Simulation summary

compound	symmetry	theory	C33 [GPa]	C44 [GPa]	C66 [GPa]	observed
bcc elemental chromium	-	r²SCAN+D4	316	110	110	C44 = 103 GPa (single crystal)
terbium(III) nitride	Fm-3m	BEEF-vdW	318	117	117	-
sillenite Bi12TiO20	-	vdW-DF2	99.0	19.4	19.4	C44 = 25 GPa (295 K, piezoelectric resonance)
Y3Ga5O12	Ia-3d	rVV10	255	83.9	83.9	C44 = 95.5 GPa (garnet)